Ba(OCN)I (Pnma): theory against experiment

Volume
- experiment: 23.53 Å³/atom (298 K, diffraction)
- calculated, DFT-HSE06: 24.13 Å³/atom
- calculated, MACE-MPA-0 (machine-learned potential): 25.56 Å³/atom
- calculated, DFT-r2SCAN: 23.85 Å³/atom
- calculated, DFT-PBEsol: 22.87 Å³/atom
- calculated, r²SCAN+rVV10: 23.19 Å³/atom